## Li6SeS2 (P-62m)
GGA-PBE results
E_form: -1.26 eV atom⁻¹

## titanite-type CaSi2O5 (C2/c)
HSE results
E_form: -2.97 eV atom⁻¹
experiment: CaSi2O5 (P-1): formation enthalpy = -2483 kJ/mol, or -3.217 eV per atom (by high-temperature oxide melt calorimetry)

## Ba2SnTe3 (Imm2)
r2SCAN+rVV10 results
E_form: -1.46 eV atom⁻¹

## Tl2CrF6 (P-3m1)
r²SCAN results
E_form: -2.49 eV atom⁻¹

## RbKNaTe3 (Amm2)
r2SCAN+rVV10 results
E_form: -0.91 eV atom⁻¹

## Ti4Ni2Tl (I4/mmm)
r2SCAN+rVV10 results
E_form: -0.18 eV atom⁻¹

## YHSe (P-62m)
GGA-PBE results
E_form: -1.28 eV atom⁻¹

## EuSO4 (I-4)
r2SCAN+rVV10 results
E_form: -2.33 eV atom⁻¹